Simulation summary

indium(II) telluride (No. 58) by PW91 (remark: doubtful: it relaxed to a cell whose proportions differ from the given one's by over 8%) -> average volume per atom 33.6 Å³ per atom [experiment: InTe (Fm-3m): volume 29.22 Å³/atom (diffraction)]
zirconium monotelluride (No. 187) by GGA-PBE -> formation energy -0.91 eV per atom
In2AlP2As (Cm), +1% uniaxial strain along [010] by GGA-PBEsol (remark: doubtful) -> one-third of the trace of the high-frequency dielectric tensor 11.13, directionally averaged long-wavelength refractive index 3.336
VSe2, sheet by PBE+rVV10L -> average DOS within approximately ±0.2 eV of the Fermi level 0.480 states/eV per atom, near-EF spin polarization -9.85 %, largest atomic spin magnetic moment 0.750 μ_B